Computed values

With strained cells' stresses (r²SCAN+rVV10), we obtain for tetragonal SrPb4Se5 in I4/m, #87 (temperature: 600, bands: hse06, carriers: electrons, doping: 19) a P-wave modulus (AMSET input) of 91 GPa.
With HSE06, we obtain for Ca3Al2TiSn2O12 in I41/acd a theoretical band gap of 5.5 eV.
With r2SCAN, we obtain for orthorhombic Na2CaPd2 in Pnma, #62 a magnetic moment of 0.0 Bohr magnetons per atom.
With r2SCAN, we obtain for CaMg2 in P63/mmc a theoretical band gap of 0.0 eV.
With r²SCAN+rVV10, we obtain for orthorhombic Ca2N in Pbcn, #60 an average volume per atom of 21 A^3/atom. In the lab, Ca2N (R-3m) shows a volume of 24.02 Å³/atom (298 K, diffraction).
With r2SCAN, we obtain for trigonal HfTa4MoAs6 in P3m1, #156 a formation enthalpy of -0.6 eV/atom.
With HSE06, we obtain for orthorhombic Ac2Ge2O7 in P2_12_12_1, #19 a theoretical band gap of 5.4 eV.
With r²SCAN+U, we obtain for orthorhombic GeMoO4 in Cmmm, #65 a formation enthalpy of -2.0 eV/atom.
Calculations on tetragonal KSr3Ti2Ta2O12 in P4/mmm, #123 with r2SCAN yield an RMS Fermi velocity v_F,rms of 3.92 10⁵ m/s.
Calculations on cubic Sr8Al4TaNb3O24 in Pm-3m, #221 with HSE06 yield a density ρ of 5.84 g cm⁻³ and a decomposition energy ΔE_d (compound minus competing phases) of 0 meV atom⁻¹.
With r2SCAN, we obtain for tetragonal LiZnGeTaN4 in I-4, #82 a shear elastic modulus of 68 GPa and a Young's modulus (Y) of 175 GPa.
Calculations on monoclinic Li2Ba6AgRe3N12 in P2_1/m, #11 (gap: HSE06) with r²SCAN with the gap of HSE06, with independent particles yield a thickness needed to block 193 nm light to OD 3 of 89 nm, a n (film, λ = 193 nm) of 2.25 and a thin-film extinction coefficient (k) at λ = 193 nm of 1.17.
Calculations on cubic RbNbO3 in Fd-3m, #227 with r2SCAN yield a theoretical smallest direct band-gap energy E_g,dir of 3.79 eV.
Calculations on tetragonal SiTe4 in P-4, #81 with r²SCAN+rVV10 yield an average volume per atom of 34 A^3/atom.
With r²SCAN, for the best-conducting or the mean polarisation, we obtain for NaCaNb2O6 in Pmn21 a lowest plasmon energy (best-conducting or mean polarization) of 1.69 eV.
Calculations on trigonal Ba2C6(CN2) in P-3m1, #164 with r2SCAN yield a density ρ of 3.89 g cm⁻³, a decomposition energy ΔE_d (compound minus competing phases) of 20 meV atom⁻¹, a cohesive energy per atom of 6.50 eV/atom and an electronic DOS g(E_F) of 0.11 per eV per atom.
Calculations on Y2Zr2O7 in P-1 with DD-r²SCANH with spin-orbit coupling yield a smallest vertical gap relative to the band gap E_g, both from DD-r2SCANH of 0.00 eV.
With r²SCANh, we obtain for orthorhombic SrWON2 in Pna2_1, #33 an average volume per atom of 13 A^3/atom.
Calculations on tetragonal Ca4SnTe5 in P4/nmm, #129 with r²SCAN+rVV10 yield a magnetic moment of 0.0 Bohr magnetons per atom.
Calculations on monoclinic Al3Ge in P2/c, #13 (no spin) with r2SCAN yield an average volume per atom of 18 A^3/atom.
Calculations on the (100) facet of triclinic CsZr2Ti3NbO13 in P-1, #2 with r2SCAN yield a surface energy of 0.1 J/m^2.
Calculations on LuTaO4 in I41/a with r2SCAN yield a static dielectric constant κ of 21. Experiment gives LuTaO4 (M'-type fergusonite, P2/a, P2/c) a static permittivity of 16.2 (ceramic, 300 K, infrared reflectivity fit).
Calculations on ruarsite (RuAsS) in P2_1/c, #14 with r²SCAN+rVV10 yield a shear elastic modulus of 117 GPa and a Young's modulus (Y) of 285 GPa.
With r²SCAN+rVV10, we obtain for Tl2BaSnTe4 in I-42d a Λ at κ_cum/κ_L = 0.5 (r2SCAN phonon BTE, 300 K) of 17.6 nm and a four-phonon scattering fraction for heat-carrying modes at 300 K from the Boltzmann transport equation with r2SCAN of 10.0 %.